Relaxed structures from a DFT study of Pd on B's site in BN (F-43m)

They can include metastable forms and reference structures, such as a clean host or a free molecule. Learned potentials proposed many of the starting structures, and made any amorphous part.

A periodic cell (B139N140Pd, charge +2, atomic moments summing to 0.9 μB), relaxed in r2SCAN:
280
Lattice="0 -10.829 -7.2194 10.829 7.2194 0 7.2194 0 10.829" pbc="T T T"
N 2.733 -8.098 -6.309
N 1.055 -9.779 -6.157
N 9.782 -4.664 -6.161
B 3.631 -9.021 -5.406
B 1.811 -7.2 -5.408
B 5.416 -7.221 -5.414
B 7.2 -5.421 -5.407
B 8.974 -3.597 -5.367
B 10.817 -1.753 -5.366
N 2.734 -9.922 -4.485
N 0.908 -8.096 -4.488
N 4.519 -8.122 -4.508
N 2.711 -6.314 -4.512
N 6.314 -6.32 -4.508
N 4.516 -4.512 -4.515
N 8.099 -4.519 -4.489
N 6.316 -2.705 -4.511
N 9.926 -2.707 -4.51
B 1.81 -9.018 -3.591
B 3.612 -7.219 -3.609
B 7.22 -7.223 -3.605
B 1.806 -5.417 -3.611
B 5.413 -5.414 -3.608
B 9.019 -5.422 -3.589
B 3.616 -3.614 -3.614
B 7.204 -3.601 -3.594
B 10.828 -3.61 -3.598
B 9.014 -1.795 -3.598
B 10.82 0.017 -3.593
N 2.708 -8.119 -2.703
N 6.32 -8.124 -2.704
N 4.514 -6.319 -2.71
N 8.121 -6.321 -2.701
N 2.715 -4.522 -2.712
N 6.316 -4.511 -2.706
N 9.925 -4.513 -2.706
N 4.524 -2.713 -2.712
N 8.12 -2.704 -2.704
N 11.729 -2.706 -2.709
N 6.317 -0.902 -2.706
N 9.923 -0.899 -2.705
N 8.119 0.903 -2.706
N 11.731 0.908 -2.702
B 3.608 -9.024 -1.805
B 5.416 -7.216 -1.809
B 3.616 -5.421 -1.805
B 7.221 -5.41 -1.803
B 10.83 -5.416 -1.8
B 1.822 -3.639 -1.812
B 5.421 -3.613 -1.801
B 9.023 -3.607 -1.8
B 12.629 -3.612 -1.805
B 3.64 -1.822 -1.812
B 7.219 -1.802 -1.8
B 10.824 -1.803 -1.801
B 5.42 0 -1.805
B 9.019 0.002 -1.8
B 12.631 0.002 -1.8
B 7.216 1.802 -1.806
B 10.825 1.804 -1.801
N 1.12 -1.124 -1.059
N 4.507 -8.115 -0.91
N 8.124 -8.124 -0.9
N 2.706 -6.315 -0.903
N 6.32 -6.311 -0.91
N 9.927 -6.317 -0.901
N 4.525 -4.523 -0.903
N 8.124 -4.511 -0.902
N 11.73 -4.512 -0.903
N 2.757 -2.757 -0.908
N 6.32 -2.708 -0.901
N 9.926 -2.706 -0.902
N 13.526 -2.706 -0.911
N 4.517 -0.907 -0.902
N 8.121 -0.901 -0.9
N 11.727 -0.901 -0.904
N 6.316 0.901 -0.902
N 9.924 0.904 -0.901
N 8.118 2.705 -0.903
N 11.734 2.705 -0.902
N 9.931 4.506 -0.899
B 5.402 -9.011 -0.023
B 3.604 -7.214 -0.002
B 7.225 -7.199 -0.018
B 5.422 -5.413 -0.001
B 9.028 -5.41 0
B 12.63 -5.417 -0.002
B 3.638 -3.635 0.008
B 7.223 -3.608 0.003
B 10.827 -3.608 0.001
B 14.416 -3.613 -0.02
B 1.882 -1.884 0.007
B 5.423 -1.809 0.005
B 9.023 -1.804 0.003
B 12.623 -1.802 -0.003
B 3.627 -0.007 0.004
B 7.22 -0.002 0.002
B 10.824 0 0.002
B 5.416 1.8 -0.002
B 9.021 1.799 0.001
B 12.634 1.8 0.004
B 7.202 3.592 -0.006
B 10.832 3.593 0.005
B 8.972 5.362 -0.006
N 6.304 -8.082 0.868
N 4.506 -6.306 0.899
N 8.124 -6.313 0.901
N 11.731 -6.317 0.902
N 2.71 -4.516 0.906
N 6.32 -4.512 0.904
N 9.928 -4.51 0.902
N 13.532 -4.512 0.9
N 4.521 -2.713 0.907
N 8.123 -2.707 0.904
N 11.729 -2.706 0.901
N 15.301 -2.694 0.867
N 2.719 -0.91 0.905
N 6.318 -0.904 0.905
N 9.925 -0.902 0.904
N 13.523 -0.894 0.897
N 4.514 0.9 0.906
N 8.121 0.901 0.904
N 11.727 0.905 0.903
N 6.312 2.7 0.904
N 9.924 2.705 0.905
N 8.097 4.487 0.911
N 11.736 4.501 0.905
B 7.205 -8.954 1.752
B 5.398 -7.189 1.797
B 9.032 -7.207 1.797
B 7.222 -5.408 1.805
B 10.83 -5.41 1.801
B 5.422 -3.612 1.811
B 9.025 -3.608 1.805
B 12.627 -3.608 1.802
B 16.173 -3.596 1.751
B 3.627 -1.817 1.818
B 7.223 -1.807 1.808
B 10.826 -1.804 1.805
B 14.407 -1.786 1.795
B 5.422 -0.006 1.81
B 9.024 -0.003 1.807
B 12.623 0.007 1.806
B 7.218 1.797 1.807
B 10.827 1.8 1.81
B 14.435 1.809 1.81
B 9.017 3.587 1.815
B 12.643 3.596 1.817
B 1.858 -0.013 1.856
B 10.841 5.362 1.856
N 6.092 -9.701 2.537
N 8.117 -8.117 2.711
N 6.314 -6.313 2.707
N 9.929 -6.315 2.705
N 4.512 -4.511 2.71
N 8.123 -4.512 2.708
N 11.732 -4.511 2.705
N 15.337 -4.506 2.71
N 6.32 -2.709 2.711
N 9.927 -2.707 2.708
N 13.533 -2.702 2.705
N 4.518 -0.907 2.714
N 8.122 -0.903 2.71
N 11.728 -0.9 2.708
N 15.29 -0.851 2.702
N 6.318 0.899 2.711
N 9.925 0.902 2.71
N 13.522 0.916 2.71
N 8.119 2.7 2.713
N 11.729 2.707 2.713
N 9.92 4.485 2.734
N 13.539 4.509 2.712
N 11.732 6.316 2.711
B 9.077 -8.973 3.604
B 7.215 -7.203 3.611
B 10.847 -7.203 3.602
B 5.411 -5.408 3.613
B 9.026 -5.41 3.606
B 12.633 -5.411 3.606
B 7.221 -3.61 3.611
B 10.829 -3.608 3.606
B 14.422 -3.603 3.611
B 5.421 -1.81 3.615
B 9.024 -1.805 3.61
B 12.627 -1.799 3.609
B 16.164 -1.725 3.611
B 3.629 -0.01 3.629
B 7.222 -0.004 3.612
B 10.827 0 3.612
B 14.41 0.03 3.615
B 5.421 1.801 3.614
B 9.025 1.798 3.615
B 12.628 1.809 3.616
B 10.834 3.592 3.63
B 14.442 3.606 3.616
B 12.643 5.404 3.623
N 8.122 -6.317 4.512
N 11.738 -6.312 4.512
N 6.316 -4.512 4.514
N 9.928 -4.513 4.509
N 13.536 -4.511 4.513
N 4.513 -2.709 4.515
N 8.123 -2.709 4.514
N 11.733 -2.707 4.51
N 15.332 -2.701 4.511
N 6.319 -0.905 4.517
N 9.927 -0.903 4.514
N 13.531 -0.896 4.513
N 17.14 -0.892 4.512
N 4.519 0.901 4.52
N 8.123 0.899 4.517
N 11.729 0.904 4.515
N 15.335 0.911 4.516
N 9.926 2.701 4.52
N 13.535 2.71 4.517
N 11.733 4.51 4.517
N 13.539 6.314 4.516
B 7.216 -5.414 5.412
B 10.832 -5.41 5.412
B 5.412 -3.611 5.415
B 9.026 -3.613 5.407
B 12.631 -3.606 5.414
B 7.221 -1.809 5.413
B 10.833 -1.805 5.408
B 14.424 -1.793 5.422
B 5.419 -0.005 5.417
B 9.027 -0.002 5.414
B 12.633 0.005 5.414
B 16.231 0.016 5.424
B 7.223 1.803 5.415
B 10.832 1.803 5.419
B 14.435 1.811 5.42
B 9.028 3.607 5.419
B 12.636 3.608 5.42
B 14.44 5.408 5.417
N 8.123 -4.521 6.309
N 6.317 -2.709 6.319
N 9.934 -2.714 6.309
N 8.124 -0.905 6.321
N 11.739 -0.902 6.311
N 15.338 -0.899 6.319
N 6.318 0.903 6.322
N 9.927 0.901 6.321
N 13.536 0.905 6.319
N 17.142 0.906 6.321
N 11.732 2.707 6.32
N 15.34 2.71 6.32
N 13.536 4.512 6.32
N 15.34 6.315 6.319
B 7.215 -3.631 7.201
B 9.038 -1.818 7.195
B 12.638 -1.802 7.218
B 7.221 -0.002 7.214
B 10.85 0.002 7.203
B 14.434 0.005 7.223
B 9.033 1.81 7.216
B 12.637 1.807 7.219
B 16.237 1.806 7.221
B 10.832 3.612 7.218
B 14.436 3.608 7.218
B 16.237 5.407 7.215
N 8.136 -2.745 8.09
N 6.324 -0.896 8.133
N 9.964 -0.917 8.091
N 8.115 0.894 8.136
N 11.735 0.903 8.121
N 9.928 2.706 8.124
N 13.537 2.708 8.122
N 17.144 2.705 8.121
N 15.341 4.512 8.124
B 7.23 -1.874 8.974
B 9.092 -0.014 8.976
B 10.842 1.81 9.016
B 12.634 3.61 9.019
B 16.235 3.597 9.018
B 14.427 5.409 9.015
N 9.932 0.896 9.931
N 11.733 2.708 9.925
N 13.535 4.511 9.925
Pd 7.217 0.006 10.748

A periodic cell (B63N64Pd, charge +3), relaxed in HSE06:
128
Lattice="-7.2194 0 7.2194 0 7.2194 7.2194 -7.2194 7.2194 0" pbc="T T T"
B -1.866 1.863 0.011
B -3.612 3.609 0.01
B -5.358 5.356 0.011
Pd -7.222 7.219 0.049
B -3.623 1.815 1.813
B -5.408 3.599 1.813
B -1.817 3.619 1.813
B -3.602 5.404 1.813
B -1.875 0.017 1.864
B -0.016 1.872 1.865
B -7.209 5.347 1.865
B -5.35 7.202 1.864
N -2.71 2.708 2.704
N -4.514 4.511 2.704
N -6.324 6.32 2.703
N -8.12 8.118 2.703
B -3.615 0.019 3.612
B -5.407 1.815 3.597
B -1.817 1.815 3.618
B -7.206 3.606 3.613
B -3.612 3.61 3.607
B -0.019 3.613 3.613
B -9.029 5.411 3.632
B -5.407 5.404 3.618
B -1.817 5.404 3.597
B -7.222 7.219 3.625
B -3.609 7.201 3.613
B -5.415 9.027 3.632
N -4.513 2.709 4.507
N -6.317 4.512 4.509
N -2.711 4.51 4.507
N -8.124 6.317 4.511
N -4.515 6.314 4.509
N -9.928 8.125 4.509
N -6.32 8.121 4.511
N -8.127 9.926 4.51
B -5.364 0.025 5.355
B -3.601 1.816 5.402
B -7.2 1.858 5.355
B -9.028 3.625 5.417
B -5.407 3.62 5.402
B -1.817 3.599 5.402
B -10.815 5.412 5.418
B -7.218 5.418 5.418
B -3.623 5.404 5.402
B -0.024 5.362 5.355
B -9.023 7.222 5.418
B -5.421 7.216 5.418
B -1.861 7.194 5.356
B -7.225 9.02 5.419
B -3.629 9.026 5.418
B -5.415 10.814 5.418
N -6.319 2.71 6.314
N -8.123 4.513 6.316
N -4.515 4.512 6.311
N -9.928 6.318 6.316
N -6.319 6.316 6.315
N -2.715 6.316 6.314
N -11.729 8.123 6.314
N -8.126 8.122 6.315
N -4.517 8.12 6.316
N -9.929 9.927 6.311
N -6.321 9.925 6.316
N -8.124 11.728 6.314
B -5.355 1.866 7.189
B -7.221 3.627 7.218
B -3.612 3.61 7.193
B -9.023 5.418 7.222
B -5.421 5.418 7.216
B -1.869 5.353 7.189
B -10.814 7.22 7.218
B -7.222 7.219 7.219
B -3.631 7.218 7.218
B -9.023 9.021 7.217
B -5.421 9.02 7.223
B -7.223 10.812 7.219
N -8.12 2.708 8.117
N -9.928 4.512 8.121
N -6.319 4.513 8.12
N -11.731 6.319 8.117
N -8.125 6.317 8.12
N -4.517 6.316 8.12
N -9.928 8.122 8.12
N -6.32 8.121 8.12
N -2.713 8.119 8.117
N -8.125 9.925 8.12
N -4.515 9.926 8.121
N -11.71 9.951 8.136
N -9.953 11.707 8.136
N -6.323 11.73 8.117
N -13.356 8.301 8.284
N -8.308 13.356 8.284
B -5.417 3.632 9.03
B -7.226 5.419 9.02
B -3.636 5.414 9.03
B -9.023 7.216 9.021
B -5.421 7.223 9.021
B -10.808 9.025 9.03
B -7.218 9.02 9.021
B -9.027 10.806 9.03
N -8.126 4.512 9.924
N -9.929 6.314 9.924
N -6.32 6.317 9.923
N -8.123 8.121 9.924
N -4.514 8.124 9.924
N -9.927 9.925 9.929
N -6.317 9.927 9.924
N -11.736 11.733 9.929
N -11.708 8.132 9.95
N -13.53 9.952 9.951
N -8.133 11.706 9.95
N -9.954 13.526 9.95
B -5.418 5.415 10.814
B -7.222 7.219 10.811
B -9.026 9.024 10.814
B -10.831 10.829 10.833
N -8.125 6.316 11.724
N -9.945 8.13 11.715
N -6.319 8.123 11.724
N -11.733 9.928 11.734
N -8.131 9.942 11.715
N -13.532 11.716 11.715
N -9.93 11.73 11.735
N -11.718 13.528 11.714
N -8.268 8.262 13.38
N -13.395 13.397 13.38
N -9.946 9.943 13.533
N -11.716 11.714 13.533

A periodic cell (B63N64Pd, charge +2, net moment 1 μB), relaxed in HSE06:
128
Lattice="-7.2194 0 7.2194 0 7.2194 7.2194 -7.2194 7.2194 0" pbc="T T T"
B -1.877 1.877 0.005
B -3.61 3.609 0.007
B -5.342 5.341 0.005
B -3.622 1.812 1.817
B -5.407 3.597 1.817
B -1.813 3.621 1.817
B -3.598 5.406 1.817
B -1.857 0.015 1.851
B -0.013 1.858 1.852
B -7.206 5.36 1.852
B -5.362 7.203 1.851
N -2.709 2.708 2.71
N -4.51 4.51 2.71
N -6.318 6.317 2.705
N -8.121 8.12 2.705
B -3.607 0.008 3.609
B -5.41 1.809 3.611
B -1.812 1.812 3.619
B -7.212 3.612 3.609
B -3.609 3.609 3.613
B -0.007 3.607 3.609
B -9.025 5.412 3.622
B -5.407 5.406 3.619
B -1.809 5.409 3.611
B -7.219 7.219 3.62
B -3.612 7.21 3.609
B -5.413 9.025 3.622
N -4.512 2.707 4.514
N -6.317 4.513 4.511
N -2.707 4.511 4.514
N -8.121 6.317 4.51
N -4.513 6.316 4.511
N -9.925 8.121 4.511
N -6.317 8.121 4.51
N -8.122 9.925 4.511
B -3.6 1.81 5.408
B -7.228 1.868 5.367
B -9.032 3.628 5.413
B -5.409 3.619 5.408
B -1.81 3.6 5.408
B -10.81 5.406 5.413
B -7.218 5.418 5.418
B -3.619 5.408 5.408
B -12.572 7.212 5.368
B -9.02 7.22 5.418
B -5.418 7.218 5.418
B -1.867 7.226 5.367
B -7.221 9.02 5.418
B -3.628 9.032 5.413
B -5.407 10.809 5.413
B -7.211 12.57 5.367
N -6.322 2.712 6.318
N -8.123 4.515 6.316
N -4.513 4.513 6.315
N -9.924 6.315 6.316
N -6.317 6.317 6.317
N -2.712 6.321 6.318
N -11.726 8.116 6.318
N -8.121 8.121 6.316
N -4.515 8.122 6.316
N -9.925 9.925 6.315
N -6.315 9.923 6.316
N -8.117 11.726 6.318
B -5.364 1.855 7.202
B -7.223 3.626 7.223
B -3.61 3.609 7.204
B -9.021 5.417 7.225
B -5.418 5.418 7.22
B -1.855 5.363 7.202
B -10.813 7.215 7.223
B -7.219 7.219 7.222
B -3.625 7.223 7.223
B -9.02 9.019 7.22
B -5.417 9.02 7.225
B -7.215 10.812 7.223
N -8.126 2.717 8.122
N -9.925 4.513 8.125
N -6.318 4.514 8.122
N -11.722 6.312 8.121
N -8.121 6.317 8.123
N -4.514 6.317 8.122
N -9.924 8.12 8.122
N -6.317 8.121 8.123
N -2.717 8.126 8.121
N -11.713 9.945 8.128
N -8.121 9.923 8.122
N -4.513 9.925 8.125
N -9.945 11.712 8.128
N -6.313 11.721 8.121
N -13.387 8.271 8.269
N -8.271 13.386 8.269
B -5.414 3.625 9.027
B -7.222 5.418 9.026
B -3.626 5.414 9.027
B -9.02 7.216 9.026
B -5.419 7.221 9.026
B -10.813 9.024 9.027
B -7.217 9.019 9.026
B -9.024 10.812 9.027
N -8.122 4.515 9.931
N -9.923 6.316 9.931
N -6.317 6.317 9.929
N -11.714 8.126 9.941
N -8.122 8.121 9.929
N -4.515 8.122 9.931
N -13.532 9.944 9.941
N -9.927 9.927 9.923
N -6.316 9.923 9.931
N -11.731 11.73 9.923
N -8.126 11.713 9.941
N -9.944 13.531 9.941
B -5.41 5.409 10.813
B -7.219 7.219 10.825
B -9.029 9.029 10.813
B -10.829 10.828 10.828
N -8.115 6.322 11.743
N -9.953 8.131 11.706
N -6.323 8.115 11.743
N -11.733 9.924 11.726
N -8.131 9.954 11.706
N -13.527 11.703 11.705
N -9.925 11.732 11.726
N -11.705 13.526 11.706
N -8.327 8.328 13.385
N -13.331 13.329 13.385
N -9.96 9.96 13.534
N -11.698 11.697 13.534
Pd -7.219 7.219 14.381

A periodic cell (B63N64Pd, charge +1, net moment 2 μB), relaxed in HSE06 with forces of up to 0.15 eV/Å left:
128
Lattice="-7.2194 0 7.2194 0 7.2194 7.2194 -7.2194 7.2194 0" pbc="T T T"
B -3.606 1.827 1.807
B -5.402 3.622 1.807
B -1.842 0.02 1.858
B -7.209 5.383 1.859
N -2.701 2.726 2.707
N -4.504 4.528 2.707
N -6.309 6.332 2.719
N -8.117 8.14 2.719
B -3.602 0.022 3.608
B -5.404 1.825 3.603
B -1.805 1.829 3.62
B -7.208 3.628 3.607
B -3.603 3.627 3.611
B -9.02 5.429 3.622
B -5.401 5.425 3.62
B -7.213 7.236 3.623
N -4.506 2.724 4.511
N -6.307 4.528 4.513
N -2.7 4.53 4.511
N -8.116 6.334 4.514
N -4.503 6.332 4.514
N -9.922 8.141 4.514
N -6.31 8.139 4.514
N -8.117 9.945 4.513
B -3.602 1.825 5.412
B -7.229 1.873 5.356
B -9.023 3.641 5.408
B -5.404 3.629 5.412
B -1.801 3.625 5.412
B -10.809 5.425 5.409
B -7.211 5.432 5.417
B -3.603 5.429 5.413
B -9.018 7.238 5.418
B -5.407 7.235 5.417
B -7.214 9.041 5.417
N -6.316 2.724 6.317
N -8.116 4.531 6.314
N -4.504 4.53 6.315
N -9.92 6.333 6.314
N -6.309 6.334 6.316
N -2.695 6.342 6.318
N -11.729 8.132 6.318
N -8.115 8.139 6.316
N -4.505 8.139 6.314
N -9.921 9.944 6.315
N -6.309 9.942 6.314
N -8.108 11.75 6.317
Pd -7.214 0.017 7.202
B -9.067 1.875 7.198
B -5.375 1.858 7.221
B -10.822 3.627 7.217
B -7.215 3.634 7.22
B -3.603 3.627 7.211
B -12.577 5.379 7.199
B -9.017 5.433 7.221
B -5.409 5.434 7.218
B -1.831 5.395 7.222
B -10.818 7.234 7.22
B -7.212 7.237 7.219
B -3.606 7.239 7.22
B -9.016 9.039 7.218
B -5.407 9.04 7.221
B -7.209 10.839 7.22
N -8.115 2.728 8.117
N -9.92 4.53 8.12
N -6.31 4.531 8.119
N -11.725 6.334 8.116
N -8.115 6.334 8.118
N -4.505 6.335 8.118
N -9.92 8.138 8.119
N -6.309 8.139 8.118
N -2.7 8.139 8.116
N -8.114 9.942 8.119
N -4.504 9.943 8.12
N -11.708 9.961 8.128
N -9.937 11.731 8.127
N -6.309 11.745 8.117
N -13.389 8.288 8.306
N -8.257 13.403 8.309
B -9.022 3.632 9.026
B -5.409 3.64 9.028
B -10.818 5.427 9.026
B -7.215 5.433 9.022
B -3.615 5.432 9.028
B -9.016 7.234 9.021
B -5.408 7.239 9.021
B -10.81 9.041 9.027
B -7.209 9.04 9.021
B -9.017 10.833 9.028
B -7.216 1.87 9.078
B -12.583 7.233 9.077
N -8.118 4.529 9.923
N -9.92 6.332 9.923
N -6.309 6.334 9.919
N -11.702 8.141 9.947
N -8.115 8.14 9.92
N -4.504 8.141 9.922
N -9.921 9.944 9.92
N -6.307 9.944 9.923
N -13.528 9.967 9.948
N -11.724 11.748 9.92
N -8.116 11.724 9.949
N -9.943 13.551 9.948
B -7.217 3.625 10.826
B -9.02 5.429 10.823
B -5.403 5.426 10.81
B -10.823 7.232 10.827
B -7.212 7.237 10.818
B -12.625 9.044 10.842
B -9.022 9.047 10.81
B -10.822 10.846 10.826
N -8.112 6.337 11.722
N -9.949 8.145 11.696
N -6.313 8.137 11.722
N -11.725 9.943 11.726
N -8.12 9.975 11.695
N -13.525 11.717 11.695
N -9.919 11.749 11.726
N -11.695 13.547 11.696
B -7.196 5.38 12.576
B -5.361 7.22 12.577
B -9.064 7.254 12.577
B -10.836 9.047 12.628
B -12.621 10.831 12.628
N -8.303 8.337 13.339
N -13.339 13.356 13.339
N -9.95 9.975 13.53
N -11.695 11.718 13.529

A periodic cell (B63N64Pd, net moment 3 μB), relaxed in HSE06:
128
Lattice="-7.2194 0 7.2194 0 7.2194 7.2194 -7.2194 7.2194 0" pbc="T T T"
Pd -7.218 7.219 0.008
B -3.611 1.805 1.807
B -5.413 3.607 1.807
B -3.606 5.414 1.807
N -2.706 2.707 2.706
N -4.511 4.513 2.706
N -6.319 6.32 2.71
N -8.118 8.119 2.71
B -5.413 1.805 3.609
B -7.221 3.609 3.612
B -3.608 3.61 3.611
B -9.029 5.409 3.623
B -5.413 5.414 3.613
B -10.828 7.218 3.612
B -7.218 7.22 3.614
B -3.608 7.221 3.612
B -9.024 9.025 3.613
B -5.408 9.03 3.623
N -4.511 2.707 4.512
N -6.315 4.513 4.512
N -2.706 4.512 4.512
N -8.122 6.316 4.513
N -4.511 6.316 4.512
N -9.925 8.122 4.512
N -6.315 8.123 4.513
N -8.121 9.926 4.512
B -9.029 3.62 5.411
B -5.413 3.612 5.415
B -10.817 5.409 5.411
B -7.218 5.415 5.416
B -3.611 5.414 5.415
B -9.023 7.22 5.416
B -5.414 7.219 5.416
B -10.825 9.025 5.415
B -7.219 9.024 5.416
B -3.619 9.03 5.411
B -9.024 10.826 5.415
B -5.408 10.819 5.411
N -6.318 2.711 6.319
N -8.121 4.514 6.316
N -4.512 4.513 6.315
N -9.924 6.316 6.316
N -6.316 6.317 6.317
N -2.71 6.319 6.319
N -11.726 8.119 6.319
N -8.12 8.121 6.317
N -4.513 8.123 6.316
N -9.925 9.926 6.315
N -6.315 9.925 6.316
N -8.118 11.728 6.319
B -10.828 3.61 7.217
B -7.218 3.613 7.221
B -9.023 5.415 7.222
B -5.414 5.415 7.22
B -10.825 7.22 7.221
B -7.218 7.219 7.221
B -3.612 7.219 7.221
B -9.023 9.024 7.22
B -5.414 9.024 7.222
B -12.59 9.067 7.24
B -10.828 10.829 7.221
B -7.219 10.826 7.221
B -9.065 12.591 7.24
N -8.118 2.711 8.118
N -9.925 4.513 8.122
N -6.314 4.514 8.123
N -11.727 6.32 8.118
N -8.12 6.317 8.121
N -4.513 6.316 8.123
N -9.924 8.123 8.123
N -6.316 8.121 8.121
N -2.71 8.119 8.118
N -8.122 9.925 8.123
N -4.511 9.926 8.122
N -11.7 9.957 8.125
N -9.956 11.701 8.125
N -6.319 11.727 8.118
N -13.343 8.314 8.312
N -8.312 13.345 8.312
B -9.023 3.612 9.026
B -7.219 5.415 9.025
B -9.023 7.219 9.025
B -5.414 7.22 9.025
B -10.816 9.03 9.032
B -7.218 9.024 9.025
B -12.627 10.841 9.032
B -9.028 10.818 9.032
B -10.839 12.629 9.032
B -12.589 7.241 9.068
B -14.416 9.068 9.068
B -7.24 12.59 9.068
B -9.066 14.417 9.068
N -8.121 4.513 9.926
N -9.925 6.316 9.926
N -6.315 6.316 9.925
N -8.122 8.123 9.925
N -4.512 8.123 9.926
N -9.925 9.927 9.927
N -6.315 9.926 9.926
N -11.73 11.731 9.927
N -11.7 8.125 9.957
N -13.533 9.958 9.957
N -8.123 11.701 9.957
N -9.956 13.534 9.957
B -9.023 5.414 10.828
B -7.218 7.219 10.827
B -9.028 9.03 10.82
B -14.435 10.829 10.831
B -10.828 10.829 10.831
B -12.627 12.629 10.82
N -8.118 6.319 11.727
N -9.955 8.125 11.702
N -6.318 8.119 11.727
N -11.73 9.927 11.732
N -8.123 9.956 11.702
N -13.532 11.702 11.702
N -9.926 11.731 11.732
N -11.701 13.533 11.702
B -9.064 7.241 12.593
B -7.241 9.066 12.593
B -14.415 12.592 12.593
B -12.591 14.417 12.593
N -8.306 8.308 13.349
N -13.349 13.35 13.349
N -9.955 9.956 13.535
N -11.701 11.702 13.534
B -9.065 9.067 14.415
B -12.591 12.592 14.415

A periodic cell (B63N64Pd, charge -1, net moment 2 μB), relaxed in HSE06:
128
Lattice="-7.2194 0 7.2194 0 7.2194 7.2194 -7.2194 7.2194 0" pbc="T T T"
N -2.708 2.707 2.71
N -4.512 4.511 2.709
N -6.32 6.319 2.709
N -8.119 8.118 2.708
B -3.61 3.609 3.614
B -5.417 5.416 3.61
B -1.799 5.42 3.62
B -7.219 7.219 3.606
B -9.021 9.021 3.61
N -4.514 2.705 4.516
N -6.317 4.514 4.513
N -2.705 4.513 4.516
N -8.122 6.316 4.512
N -4.514 6.317 4.512
N -9.925 8.121 4.512
N -6.316 8.121 4.512
N -8.121 9.924 4.512
B -5.419 3.609 5.419
B -7.22 5.414 5.415
B -3.609 5.419 5.419
B -9.024 7.218 5.415
B -5.414 7.22 5.415
B -10.829 9.019 5.419
B -7.218 9.024 5.415
B -9.019 10.828 5.419
N -6.324 2.714 6.321
N -8.124 4.516 6.316
N -4.514 4.514 6.316
N -9.922 6.314 6.316
N -6.318 6.317 6.317
N -2.714 6.324 6.321
N -11.724 8.113 6.321
N -8.121 8.12 6.317
N -4.516 8.123 6.316
N -9.925 9.924 6.316
N -6.315 9.922 6.316
N -8.114 11.723 6.321
B -7.223 3.611 7.224
B -9.025 5.413 7.223
B -5.415 5.414 7.222
B -10.828 7.215 7.224
B -7.219 7.219 7.222
B -3.611 7.223 7.224
B -9.024 9.023 7.222
B -5.413 9.024 7.223
B -12.606 9.052 7.246
B -10.829 10.829 7.223
B -7.215 10.827 7.224
B -9.051 12.605 7.246
N -8.123 2.72 8.121
N -9.924 4.514 8.127
N -6.317 4.516 8.123
N -11.719 6.315 8.121
N -8.12 6.317 8.123
N -4.516 6.317 8.123
N -9.922 8.121 8.123
N -6.318 8.12 8.123
N -2.72 8.123 8.121
N -8.122 9.922 8.123
N -4.514 9.924 8.126
N -11.704 9.954 8.122
N -9.954 11.703 8.123
N -6.315 11.717 8.122
N -13.367 8.293 8.295
N -8.29 13.364 8.295
B -9.022 3.613 9.027
B -10.825 5.416 9.027
B -7.219 5.415 9.03
B -12.607 7.241 9.047
B -9.023 7.218 9.029
B -5.415 7.219 9.03
B -10.822 9.027 9.029
B -7.219 9.023 9.03
B -3.613 9.021 9.027
B -14.416 9.052 9.048
B -12.631 10.835 9.029
B -9.027 10.822 9.029
B -5.417 10.824 9.027
B -10.836 12.63 9.029
B -7.242 12.605 9.048
B -9.051 14.416 9.048
N -8.122 4.515 9.93
N -9.923 6.316 9.93
N -6.316 6.316 9.927
N -11.706 8.122 9.95
N -8.123 8.122 9.927
N -4.515 8.121 9.93
N -9.928 9.927 9.923
N -6.317 9.922 9.93
N -11.73 11.729 9.923
N -9.952 13.534 9.95
N -13.536 9.952 9.95
N -8.122 11.705 9.95
B -10.833 7.225 10.827
B -7.219 7.219 10.839
B -12.63 9.028 10.834
B -9.032 9.032 10.821
B -5.42 9.018 10.839
B -14.432 10.825 10.827
B -10.829 10.829 10.828
B -7.226 10.833 10.827
B -12.626 12.625 10.821
B -9.028 12.629 10.834
B -10.825 14.432 10.827
N -8.114 6.324 11.737
N -9.965 8.127 11.694
N -6.325 8.114 11.737
N -11.732 9.925 11.726
N -8.127 9.966 11.693
N -13.53 11.692 11.694
N -9.925 11.732 11.726
N -11.693 13.529 11.694
B -9.066 7.267 12.61
B -10.84 9.035 12.631
B -7.268 9.067 12.61
B -12.622 10.817 12.63
B -9.035 10.84 12.631
B -14.391 12.59 12.61
B -10.817 12.622 12.631
B -12.592 14.39 12.61
N -8.362 8.365 13.352
N -13.296 13.292 13.352
N -9.973 9.973 13.537
N -11.685 11.685 13.537
Pd -7.22 7.219 14.35
B -9.071 9.072 14.414
B -10.829 10.829 14.436
B -12.587 12.585 14.414
